First-principles data

| Crystal | Space group | System | Functional | Remark | Cell volume per atom [A^3/atom] | measured |
|---|---|---|---|---|---|---|
| MoPd₂ | Immm, No. 71 | - | r2SCAN-L | - | 15.1 | - |
| BaBi₂HfO₆ | R3, No. 146 | - | r²SCAN | - | 16.2 | - |
| TiSi | Cmmm | - | PET-OMat-S (machine-learned potential) | - | 14.6 | - |
| Cd₄STe₃ | R3m, No. 160 | - | PBEsol | - | 31.7 | - |
| SnW₂S₈ | P-3m1, No. 164 | - | r2SCAN+D3(BJ) | - | 26.0 | - |
| U2BiN2 | I4/mmm | - | PBEsol | - | 18.3 | volume 19.37 Å³/atom (diffraction) |
| Pb₄SnS₅ | R-3m, No. 166 | - | SOGGA | - | 24.9 | - |
| CrNi₅Cu₂ | I4/mmm, No. 139 | - | HSE06 | doubtful: it relaxed to a cell whose proportions differ from the given one's by over 8% | 11.8 | - |
| Zr₅Ni₂Pd | P-4m2, No. 115 | - | GAM | - | 19.0 | - |
| PdSn₃ | Cmce, No. 64 | +0.5% biaxial strain in the (001) plane | PBEsol | - | 22.5 | unstrained PdSn3 (Cmce): volume 22.60 Å³/atom (diffraction) |
| CoRhPtNi | Pmmm, No. 47 | - | SevenNet-0 (machine-learned potential) | - | 13.0 | - |
| Ti₂Co₂Cu₂InAl | P-4m2, No. 115 | - | SevenNet-l3i5 (machine-learned potential) | - | 13.7 | - |
| Hf4N3 | R-3m | - | MACE-MPA-0 (machine-learned potential) | - | 13.3 | - |
| PdPt₄ | C2/m, No. 12 | +0.5% uniaxial strain along [010] | PBEsol | - | 14.9 | - |
| K2CaI4 | I4/mmm | - | r²SCAN | - | 47.6 | - |
| MgZrPd2 | P4/mmm | - | PET-MAD-S 1.6 (machine-learned potential) | - | 17.7 | - |
| Hf2SnSiO8 | P2/m | - | PBEsol | - | 11.2 | - |
| VO₂ | Cmcm, No. 63 | +0.75% biaxial strain in the (001) plane | PET-OMat-S (machine-learned potential) | - | 12.7 | unstrained VO2 (P21/c): volume 9.79 Å³/atom (diffraction) |
| MnCu5As | P4/mmm | at 10 GPa | r²SCAN | - | 12.7 | - |
| hexagonal Pd₂Si | - | +1.5% uniaxial strain along [11-20] | HSE06 | - | 14.0 | unstrained Pd2Si (P-62m): volume 13.94 Å³/atom (diffraction) |
| InAlCl6 | C2 | +0.5% uniaxial strain along [100] | PET-MAD-S 1.6+D3(BJ) (machine-learned potential) | - | 24.3 | - |
| V₃Mo₃Ge₂ | Pmm2, No. 25 | - | MACE-MPA-0 (machine-learned potential) | - | 14.4 | - |
| RbAgSiBr₆ | P312, No. 149 | - | PBEsol+D3(BJ) | - | 31.4 | - |
| TaB | Cmcm, No. 63 | +1% biaxial strain in the (001) plane | PBEsol | - | 11.3 | unstrained TaB (Cmcm): volume 11.21 Å³/atom (diffraction) |